First-principles data

r2SCAN run on EuZrNbB6 (P6mm) finished: net magnetic moment μ = 0.00 μB/atom
PBE run on gallium orthophosphate (GaPO4) (Cmcm) finished: enthalpy of formation = -2.03 eV/atom; vs experiment: GaPO4 (trigonal, P3121): formation enthalpy = -1413 kJ/mol
r2SCAN+U run on FePdF5 (C222_1) finished: net magnetic moment μ = 0.00 μB/atom
HSE06 run on Ra2LaReO6 (Fm-3m) finished: mass density = 8.91 g/cm^3, E_compound − E_competing phases = -20 meV/atom
r2SCAN+U run on RaFeF5 (P2_1) finished: highest magnetic moment on any atom = 4.04 Bohr magnetons, spontaneous magnetization = 0.00 T, min(E_non-FM) − E_FM = -28 meV per magnetic atom
r2SCAN+U run on Co3F8 (Cmmm) finished: enthalpy of formation = -2.17 eV/atom
r2SCAN run on TiGaGe (I4_1/amd), treated as non-magnetic finished: mass density = 6.68 g/cm^3, atomization energy per atom = 4.25 eV/atom, Fermi-level density of states = 0.54 per eV per atom
r2SCAN run on Rb2OsTaO6 (Fm-3m) finished: mass density = 8.36 g/cm^3, atomization energy per atom = 5.55 eV/atom
r2SCAN run on Mn3GaC (Pm-3m) finished: shear modulus G = 69 GPa, tensile modulus = 173 GPa
r2SCAN+rVV10 run on RbCrTe2 (P-3m1) finished: mass density = 5.32 g/cm^3, E_compound − E_competing phases = -24 meV/atom, atomization energy per atom = 3.19 eV/atom
r2SCAN+rVV10 run on lithium selenogallate (LiGaSe2) (Pna2_1) finished: mass density = 4.22 g/cm^3, E_compound − E_competing phases = -73 meV/atom, atomization energy per atom = 3.55 eV/atom; vs experiment: density = 4.24 g/cm³ (single crystal, calculated from X-ray cell)
r2SCAN+rVV10 run on Si2CNF (Pca2_1) finished: mass density = 2.95 g/cm^3, E_compound − E_competing phases = 64 meV/atom, atomization energy per atom = 6.00 eV/atom
r2SCAN+rVV10 run on AgHg2InSe4 (I-4) finished: mass density = 6.90 g/cm^3, E_compound − E_competing phases = 15 meV/atom, atomization energy per atom = 2.62 eV/atom
PBE force theorem run on Rb2MnF5 (P4/mmm), transition: Néel finished: θ_CW (magnetic force theorem) = -339 K; vs experiment: Curie-Weiss temperature = -400 K (magnetic susceptibility)
r2SCAN+rVV10 run on NaAuS (Cmcm) finished: mass density = 6.25 g/cm^3, E_compound − E_competing phases = 31 meV/atom, atomization energy per atom = 3.39 eV/atom
PBE run on GdPt2Si (Pnma) finished: enthalpy of formation = -1.13 eV/atom
r2SCAN run on TiRuP (P-62m) finished: shear modulus G = 109 GPa, tensile modulus = 284 GPa
r2SCAN run on YRh3Ga2 (Imma) finished: enthalpy of formation = -0.83 eV/atom
HSE06 run on potassium tetrathiophosphate (K3PS4) (I-43m) finished: computed bandgap = 3.90 eV
r2SCAN run on B2CS (R3m) finished: average volume per atom = 10.8 Å^3/atom
r2SCAN+rVV10 run on RbAcMg2S4 (R-3m) finished: net magnetic moment μ = 0.00 μB/atom
r2SCAN run on LiCaSn (P-6m2) finished: enthalpy of formation = -0.64 eV/atom
PBE run on scandium monoarsenide (ScAs) (P6_3/mmc) finished: average volume per atom = 21.2 Å^3/atom; vs experiment: ScAs (Fm-3m): volume = 20.39 Å³/atom (diffraction)
r2SCAN+U run on Ca2CoOsO6 (P2_1/c) finished: mass density = 6.16 g/cm^3, E_compound − E_competing phases = -15 meV/atom, Fermi-level density of states = 0.23 per eV per atom